evGW0@PBEsol predicts that LaScCu2O4 (space group P-3m1) has a calculated direct band gap of 4.155 eV.
GW (G0W0 from PBEsol) gives tetragonal ordered Mg0.6Zn0.4O (space group I4/mmm) a calculated direct band gap of 5.028 eV.
DD-r2SCANH predicts that orthorhombic ordered Sn0.5Ge0.5O2 (space group Pmmm) (uniaxial strain ∥ [100]: +3%) has a calculated direct band gap of 3.598 eV.
HISS gives rhombohedral ordered AlP0.8Sb0.2 (space group R3m) a calculated direct band gap of 1.798 eV.
r2SCAN+D3(BJ)-ATM gives trigonal LaZrPO6 (space group P312) a calculated direct band gap of 3.541 eV.
DFT-LDA gives trigonal HfSn3SSe7 (space group P3m1) (+2.4% (0001) biaxial strain) (remark: doubtful: the gap is so narrow that the bands may be crossed or inverted) a calculated direct band gap of 0.556 eV.
HSE predicts that orthorhombic ordered Ga0.5In0.5N (space group Pmn2_1) has a calculated direct band gap of 1.400 eV. In experiments on Ga0.5In0.5N (alloy, wurtzite, P63mc), the band gap is 1.75 eV (film, 295 K, optical absorption).
RS-DDH predicts that orthorhombic Sr2Ta2O7 (strontium pyrotantalate) (space group Cmcm) (at 5 GPa) has a calculated direct band gap of 5.127 eV. In the lab, Sr2Ta2O7 (Cmcm) at ambient pressure shows a band gap of 4.6 eV.
DFT-LDA gives trigonal AlSCl (space group P3m1) (uniaxial strain ∥ [1-100]: +1%) a calculated direct band gap of 3.719 eV.
GW (G0W0 from HSE06) gives trigonal KTlS (space group P3m1) a calculated direct band gap of 2.829 eV.
WC predicts that La2GeMoO8 (space group I-4) has a calculated direct band gap of 2.722 eV.
SCAN0 predicts that rhombohedral ordered Sn0.5Ge1.5O3 (space group R3) has a calculated direct band gap of 5.205 eV.